Calculated properties

We ran PET-OMat-S (machine-learned potential) on In2SbAs (Ima2) and found that its ΔH<sub>f</sub> is -0.16 eV/atom. We ran GGA-PBE on Cd2 Hg1 S5 Zn2 (Cm) and found that its ΔH<sub>f</sub> is -0.62 eV/atom. When TaSi7C4Ge4 (P3m1) is calculated with SevenNet-l3i5 (machine-learned potential), the ΔH<sub>f</sub> is 0.19 eV/atom. When Al7 B1 P8 (R3m) is calculated with GGA-PBEsol, the ΔH<sub>f</sub> is -0.44 eV/atom. We ran DFT-LDA on Re1 S1 Se1 (P6<sub>3</sub>mc) (remark: doubtful: it includes the strain energy of another functional's geometry) and found that its ΔH<sub>f</sub> is -0.31 eV/atom. We ran WC on As1 P1 Si1 Zn1 (R3m) (remark: doubtful: it includes the strain energy of another functional's geometry) and found that its ΔH<sub>f</sub> is -0.08 eV/atom. When Bi2 Ni1 O6 Sn1 (Cm) is calculated with GGA-PBEsol (remark: not the ground state; doubtful: it includes the strain energy of another functional's geometry), the ΔH<sub>f</sub> is -1.23 eV/atom. When La1 Pb3 Rh1 (I4mm) is calculated with rSCAN (remark: doubtful: it includes the strain energy of another functional's geometry), the ΔH<sub>f</sub> is -0.45 eV/atom. When cubic BaTiO<sub>3</sub> (Pm-3m) (initial space group: Pm-3m) is calculated with GGA-PBEsol, the ΔH<sub>f</sub> is -3.22 eV/atom. In the lab, BaTiO3 (P4mm) shows a formation enthalpy of -3.4405 eV/atom (298 K). We ran MACE-MPA-0 (machine-learned potential) on a 2D sheet of Sb1 Sc1 Se2 Te1 and found that its ΔH<sub>f</sub> is -0.85 eV/atom. We ran PBE+U on Ba2 O6 Sb1 V1 (I4/mmm) and found that its ΔH<sub>f</sub> is -2.71 eV/atom. We ran GGA-PBE on C2 Co2 Pr1 (Fddd) and found that its ΔH<sub>f</sub> is -0.10 eV/atom. When Mg2Dy (P63/mmc) is calculated with MACE-MPA-0 (machine-learned potential), the ΔH<sub>f</sub> is 0.04 eV/atom. We ran PW91 on Au3 Ga3 Sb2 (Pmm2) (remark: doubtful: it includes the strain energy of another functional's geometry) and found that its ΔH<sub>f</sub> is -0.06 eV/atom. When C1 N1 Nb1 Ta1 (R3m) is calculated with PET-OMat-S (machine-learned potential), the ΔH<sub>f</sub> is -0.82 eV/atom. We ran GGA-PBE on L12 Fe<sub>3</sub>Ni (remark: doubtful) and found that its ΔH<sub>f</sub> is 0.03 eV/atom. We ran PET-OMat-S (machine-learned potential) on Au4 P4 Pb1 Sn1 (Amm2) and found that its ΔH<sub>f</sub> is -0.16 eV/atom. When Se5 Ta1 V1 (I4mm) is calculated with GGA-PBE, the ΔH<sub>f</sub> is -0.24 eV/atom. We ran PET-OMAD-S (machine-learned potential) on C2 V1 Zr1 (R-3m) and found that its ΔH<sub>f</sub> is -0.67 eV/atom. We ran PBE+U on In2 Mn3 O9 Sc1 (P-3c1) and found that its ΔH<sub>f</sub> is -2.30 eV/atom. When Be7 Hg1 Se6 Te2 (Amm2) is calculated with r2SCAN+D3(BJ) (remark: doubtful: it includes the strain energy of another functional's geometry), the ΔH<sub>f</sub> is -0.68 eV/atom. We ran GGA-PBEsol on Cd1 O6 Zn5 (P3m1) and found that its ΔH<sub>f</sub> is -1.37 eV/atom. We ran r2SCAN meta-GGA on LiNO3 (R3m) and found that its ΔH<sub>f</sub> is -0.93 eV/atom. When LiNO3 (R-3c) is measured, the formation enthalpy is -482.9 kJ/mol (298.15 K, National Bureau of Standards evaluation of thermochemical measurements). We ran PET-OMAD-S (machine-learned potential) on Br1 Cl5 Cs2 Tl2 (I4mm) and found that its ΔH<sub>f</sub> is -1.33 eV/atom. We ran PW91 on ordered Ge<sub>1.5</sub>Si<sub>1.5</sub>N<sub>4</sub> (Cc) (remark: doubtful: it includes the strain energy of another functional's geometry) and found that its ΔH<sub>f</sub> is -0.50 eV/atom. When Ni3 Pb1 Pt1 Si1 (P3m1) is calculated with GGA-PBEsol, the ΔH<sub>f</sub> is -0.18 eV/atom. When Al4PAs2Sb (Cm) is calculated with rSCAN (remark: doubtful: it includes the strain energy of another functional's geometry), the ΔH<sub>f</sub> is -0.55 eV/atom. When Ag1 Br6 Li2 Sb1 (Fm-3m) is calculated with r2SCAN meta-GGA, the ΔH<sub>f</sub> is -0.89 eV/atom. We ran GGA-PBE on Sc2CrRh5B2 (P4/mbm) and found that its ΔH<sub>f</sub> is -0.68 eV/atom. When C3 Si6 Sn1 (Cm) is calculated with GGA-PBEsol, the ΔH<sub>f</sub> is 0.40 eV/atom. When Nb1 Pt1 Se4 (P2/m) is calculated with r2SCAN+rVV10 (remark: doubtful: it includes the strain energy of another functional's geometry), the ΔH<sub>f</sub> is -0.55 eV/atom. We ran r2SCAN meta-GGA on Ge1 Te1 (F-43m) (remark: doubtful: it includes the strain energy of another functional's geometry) and found that its ΔH<sub>f</sub> is 0.28 eV/atom. Experimentally, Ge1 Te1 (R3m) has a formation enthalpy of -7.8 kcal/mol (298 K).